Computed values

When Ge substituting for Al in La2ScAlO6 (P21/c) (1 in 4) is calculated with r2SCAN+rVV10, the calculated maximum bandgap in the neighbourhood of the Fermi energy is 4.367 eV and the calculated energy gap between occupied and unoccupied states is 0.000 eV.

When Al substituting for B in H4CuBO4Cl (P4/n) (1 in 4) is calculated with B1WC (remark: doubtful), the calculated maximum bandgap in the neighbourhood of the Fermi energy is 2.751 eV.

We ran PBEsol on the neutral Br_Tl defect in PdTl₂Br₄ (P4/mmm) (28-atom host supercell) (remark: doubtful: the moment doesn't fit the electron count, so bands are partly filled on this k-mesh) and found that its calculated maximum bandgap in the neighbourhood of the Fermi energy is 0.431 eV and its calculated energy gap between occupied and unoccupied states is 0.000 eV.

We ran r2SCAN+D4 on SbI3Cl8 (P-1) and found that its calculated maximum bandgap in the neighbourhood of the Fermi energy is 1.408 eV and its calculated energy gap between occupied and unoccupied states is 1.408 eV.

When the neutral V_K defect (10-fold site) in K₂As₃ (Fmmm) (30-atom host supercell) is calculated with r2SCAN+D4, the calculated maximum bandgap in the neighbourhood of the Fermi energy is 0.638 eV and the calculated energy gap between occupied and unoccupied states is 0.000 eV.

When the neutral V_I defect in PbCa₂I₆ (P3̄1m) (27-atom host supercell) is calculated with DD-r2SCANH (remark: doubtful), the calculated maximum bandgap in the neighbourhood of the Fermi energy is 2.325 eV.

We ran r2SCAN on P substituting for Se (next to 2 Hg and 2 Zn) in HgZn2SSe2 (Imm2) (1 in 10) and found that its calculated maximum bandgap in the neighbourhood of the Fermi energy is 0.874 eV and its calculated energy gap between occupied and unoccupied states is 0.000 eV.

When the I_Te defect in ZrOTe (P4/nmm) (1 of 8 replaced) is calculated with LDA (remark: doubtful), the calculated maximum bandgap in the neighbourhood of the Fermi energy is 0.617 eV.

When P substituting for N (site 6 of 8) in Sc4GaAl3N8 (Cm) (1 in 24) is calculated with AM05, the calculated maximum bandgap in the neighbourhood of the Fermi energy is 2.606 eV and the calculated energy gap between occupied and unoccupied states is 2.606 eV.

We ran GW (G0W0@r2SCAN) on the S_O defect (4-fold site) in Ti₃La₄O₁₂ (R3̄) (1 of 24 replaced) and found that its calculated maximum bandgap in the neighbourhood of the Fermi energy is 4.173 eV and its calculated energy gap between occupied and unoccupied states is 4.173 eV. Measurements on undoped Ti3La4O12 (R-3) find a band gap of 3.95 eV (powder, diffuse reflectance onset).

We ran AM05 on the Sr_K defect in Li₂NaKS₂ (P4mm) (1 of 4 replaced) and found that its calculated maximum bandgap in the neighbourhood of the Fermi energy is 2.508 eV and its calculated energy gap between occupied and unoccupied states is 0.000 eV.

We ran M11 on Sc2In3AlN6 (Pmm2) and found that its calculated maximum bandgap in the neighbourhood of the Fermi energy is 7.443 eV and its calculated energy gap between occupied and unoccupied states is 7.443 eV.

When the neutral Hᵢ defect in KIBr₆ (P1̄) (24-atom host supercell) is calculated with PBEsol (remark: doubtful), the calculated maximum bandgap in the neighbourhood of the Fermi energy is 0.749 eV.

When a neutral H interstitial in Tl2HgSiSe4 (I-42m) (32-atom cell) is calculated with LDA, the calculated maximum bandgap in the neighbourhood of the Fermi energy is 0.829 eV and the calculated energy gap between occupied and unoccupied states is 0.000 eV.

When the neutral Hg_Zn defect (site 2 of 3) in Zn₃Hg₃CdTe₇ (R3m) (42-atom host supercell) is calculated with HSE06, the calculated maximum bandgap in the neighbourhood of the Fermi energy is 0.660 eV and the calculated energy gap between occupied and unoccupied states is 0.660 eV.

When the Te_Se defect in Bi₂O₂Se (I4/mmm) (1 of 5 replaced) is calculated with optB88-vdW, the calculated maximum bandgap in the neighbourhood of the Fermi energy is 0.446 eV and the calculated energy gap between occupied and unoccupied states is 0.446 eV.

We ran r2SCAN+rVV10 on the Hf_Ni defect in Ni₂GeO₄ (Fd3̄m) (1 of 8 replaced) (remark: doubtful: the moment doesn't fit the electron count, so bands are partly filled on this k-mesh) and found that its calculated maximum bandgap in the neighbourhood of the Fermi energy is 1.410 eV and its calculated energy gap between occupied and unoccupied states is 0.000 eV.

We ran HSE06 on GaMnLa₃S₇ (P6₃) (remark: not the ground state) and found that its calculated maximum bandgap in the neighbourhood of the Fermi energy is 2.717 eV, its calculated energy gap between occupied and unoccupied states is 2.717 eV and its highest spin magnetic moment among all atomic sites is 4.501 Bohr magnetons.

When HfRb₂ClBr₅ (I4mm) is calculated with HSE06, the calculated maximum bandgap in the neighbourhood of the Fermi energy is 4.429 eV and the calculated energy gap between occupied and unoccupied states is 4.429 eV.

We ran HSE06+D3(BJ) on Sn₂HfS₆ (P3̄m1) and found that its calculated maximum bandgap in the neighbourhood of the Fermi energy is 2.018 eV and its calculated energy gap between occupied and unoccupied states is 2.018 eV.

When the neutral As_P defect (site 6 of 6) in Ga₇P₆As (Cm) (28-atom host supercell) is calculated with RS-DDH, the calculated maximum bandgap in the neighbourhood of the Fermi energy is 1.986 eV and the calculated energy gap between occupied and unoccupied states is 1.986 eV.

We ran HSEsol on the Cu_Mg defect in ZrMgN₂ (Pnma) (1 of 8 replaced) (remark: doubtful) and found that its calculated maximum bandgap in the neighbourhood of the Fermi energy is 1.836 eV.

When the Bi_Hf defect (next to 4 S and 2 Se) in TiHf₃S₇Se (Cm) (1 of 9 replaced) is calculated with SG4, the calculated maximum bandgap in the neighbourhood of the Fermi energy is 0.541 eV and the calculated energy gap between occupied and unoccupied states is 0.000 eV.

We ran HSE06 on the Br_Cl defect in CrAgRb₂Cl₆ (R3̄) (1 of 18 replaced) and found that its calculated maximum bandgap in the neighbourhood of the Fermi energy is 2.755 eV, its calculated energy gap between occupied and unoccupied states is 2.755 eV, its M_tot per cell is 9 Bohr magnetons and its highest spin magnetic moment among all atomic sites is 2.907 Bohr magnetons.

When the Cr_Mn defect in Ga₂MnSe₄ (I4̄) (1 of 5 replaced) is calculated with DSH, the calculated maximum bandgap in the neighbourhood of the Fermi energy is 2.667 eV, the calculated energy gap between occupied and unoccupied states is 2.667 eV, the M_tot per cell is 24 Bohr magnetons and the highest spin magnetic moment among all atomic sites is 4.660 Bohr magnetons. In the lab, undoped Ga2MnSe4 (I-4) shows a band gap of 2.5 eV (single crystal, 298 K, optical absorption edge).

When the Pb_Fe defect in FeLa₂LiO₆ (R3̄) (1 of 4 replaced) is calculated with HSE06 (remark: not the ground state), the calculated maximum bandgap in the neighbourhood of the Fermi energy is 1.823 eV, the calculated energy gap between occupied and unoccupied states is 0.171 eV, the M_tot per cell is 10 Bohr magnetons and the highest spin magnetic moment among all atomic sites is 2.798 Bohr magnetons.

When the neutral V_F defect in HfAsO₄F (C2/m) (28-atom host supercell) is calculated with HSE06, the calculated maximum bandgap in the neighbourhood of the Fermi energy is 3.024 eV, the calculated energy gap between occupied and unoccupied states is 2.041 eV, the M_tot per cell is 1 Bohr magnetons and the highest spin magnetic moment among all atomic sites is 0.174 Bohr magnetons.

We ran r2SCAN on the Sn_Ge defect in Ag₂BaGeSe₄ (I222) (1 of 4 replaced) and found that its calculated maximum bandgap in the neighbourhood of the Fermi energy is 0.540 eV and its calculated energy gap between occupied and unoccupied states is 0.540 eV. In experiments on undoped Ag2BaGeSe4 (orthorhombic, I222), the band gap is 1.57 eV.

When tetragonal double perovskite TaYBa₂O₆ is calculated with HSE06, the calculated maximum bandgap in the neighbourhood of the Fermi energy is 5.060 eV and the calculated energy gap between occupied and unoccupied states is 5.060 eV. Experimentally, TaYBa2O6 (Fm-3m) has a band gap of 4.6 eV (powder, diffuse reflectance).

We ran CAM-B3LYP+SOC on the Mo_W defect in W₂InScO₈ (P3̄m1) (doped with 25% molybdenum) and found that its calculated maximum bandgap in the neighbourhood of the Fermi energy is 7.712 eV and its calculated energy gap between occupied and unoccupied states is 7.712 eV.

We ran PBEsol on the Ca_Mg defect (site 1 of 3) in Mg₃SeTe₂ (Cc) (1 of 18 replaced) and found that its calculated maximum bandgap in the neighbourhood of the Fermi energy is 2.253 eV and its calculated energy gap between occupied and unoccupied states is 2.253 eV.

When a neutral Sn-on-Cl antisite in RbSnCl3 (R-3) (30-atom cell) is calculated with PBEsol, the calculated maximum bandgap in the neighbourhood of the Fermi energy is 1.422 eV and the calculated energy gap between occupied and unoccupied states is 0.300 eV.